Simulation summary

formula; symmetry; system; theory; result; expt.
monoclinic SnICl; P21/c; -; G0W0 with spin-orbit coupling; theoretical electronic band gap 3.75 eV; -
monoclinic PbLaAlS4; P21; -; HSE06; "theoretical minimum direct band gap 3.48 eV; theoretical SOC-corrected band gap 3.03 eV"; -
Na2SbAsSe4; C2; -; r2SCAN; electronic contribution to the dielectric constant from r2SCAN 9.25; -
orthorhombic CaMgSi; Pnma; -; r2SCAN; "theoretical Kane energy E_P of the lowest direct interband transition 0.00 eV; theoretical blueshift of the optical absorption onset from the electronic band gap 0.84 eV"; -
BiGaO3; Pcca; -; r2SCAN; net magnetic moment μ 0.00 μB/atom; -
monoclinic RbGeCl2F; Cm; -; r2SCAN; ε_∞ 3.04; -
orthorhombic CsHgScSe3; Pnma; -; r2SCAN+rVV10; "min. optical phonon freq. 17 cm⁻¹; wavenumber of the highest vibrational mode at the Brillouin zone center with TO–LO splitting 273 cm⁻¹; combined spectral width of the hyperbolic regions 156 cm⁻¹; wavenumber of the lowest infrared-active vibration 21 cm⁻¹"; -
trigonal ThMg2Ge2; P-3m1; -; r2SCAN+rVV10; "largest principal effective mass of holes 0.51 m0; energy separation to the next band at the valence band maximum 0.00 eV; closest approach in energy of the next band to the lowest conduction band in the vicinity of the CBM 1.02 eV; minimum splitting between the top two valence bands near the VBM 0.00 eV; average effective mass of the heavier carrier 0.45 m0; contrast between the preferred directions of electrons and holes 1.0"; -
delafossite CuNbN2; -; temperature: 600, bands: hse06, doping: 21; Boltzmann transport with scattering in proportion to the density of states (r2SCAN's bands fitted to HSE06's, with spin-orbit coupling); "S (n-type, 10²¹ cm⁻³, 600 K, 1/τ ∝ DOS) -37 μV/K; Seebeck coefficient at 600 K and a hole concentration of 10²¹ cm⁻³ with a scattering rate proportional to the density of states -40 μV/K"; -
rhombohedral Ba3Si2O4Te3; R3m; -; r2SCAN; "calculated density 4.94 g cm⁻³; decomposition energy (negative if stable) 150 meV atom⁻¹; cohesive energy (E_coh) 5.22 eV atom⁻¹"; -
orthorhombic CsH2PO4; Fdd2; -; r2SCAN+rVV10; ΔE_f -2.00 eV atom⁻¹; CsH2PO4 (P21/m): formation enthalpy -374 kcal/mol (298 K)
cubic Ba2Sr2Ti3GeO12; Pn-3m; -; r2SCAN; ΔE_f -3.17 eV atom⁻¹; -
Zn2SiO4 phase II; -; -; r2SCAN; ε(0) 8.9; Zn2SiO4 (willemite, R-3): static permittivity 6.6 (ceramic, millimetre-wave frequency)
Th3Cd2C; P4132; -; PBEsol; "smallest principal value of the plasma frequency tensor 1.60 eV; plasma frequency maximized over polarization directions 1.60 eV; rms electron velocity at the Fermi level 1.81 10⁵ m/s; ρλ figure of merit 38.2 10⁻¹⁶ Ω m²; resistivity times electron mean free path along the axis where the product is smallest 38.2 10⁻¹⁶ Ω m²; (ρλ)_max (worst axis) 38.2 10⁻¹⁶ Ω m²"; -
Li4MgSeS2; R-3m; -; HSE06; ΔE_f -1.43 eV atom⁻¹; -
rhombohedral NbSbS2; R-3m; wavelength: 633, thickness: 10; r2SCAN; "lowest plasma energy E_p over electric-field directions 2.93 eV; 633 nm reflectivity 69 %; negative of the ratio of the real to the imaginary part of the permittivity at 633 nm 0.89; CIELAB L* 84; a* 0.00; CIELAB b* 6"; -
tetragonal Cs2SCl5; P4/mmm; -; r2SCAN+rVV10; ΔE_f -1.34 eV atom⁻¹; -
monoclinic Fe2O3; P21/c; -; r2SCAN+U; volume 10.3 Å³ per atom; Fe2O3 (R-3c): volume 10.06 Å³/atom (diffraction)
tetragonal Ba2Sr2As2O; I4/mmm; -; r2SCAN; ε(0) 27.9; -
monoclinic Ca2Pt2Ge; C2/c; -; r2SCAN; volume 21.0 Å³ per atom; -
hexagonal LiPd; P-6m2; -; r2SCAN; ρ(300 K) for 8 nm × 8 nm wire from r2SCAN 7.8 μΩ cm; -
orthorhombic In5As3Te3; Pmm2; -; HSE06; ΔE_f -0.38 eV atom⁻¹; -
trigonal KAcPo2; P-3m1; -; HSE06; theoretical electronic band gap 2.20 eV; -
LaBe2Si2; I4/mmm; -; r2SCAN; ΔE_f -0.37 eV atom⁻¹; -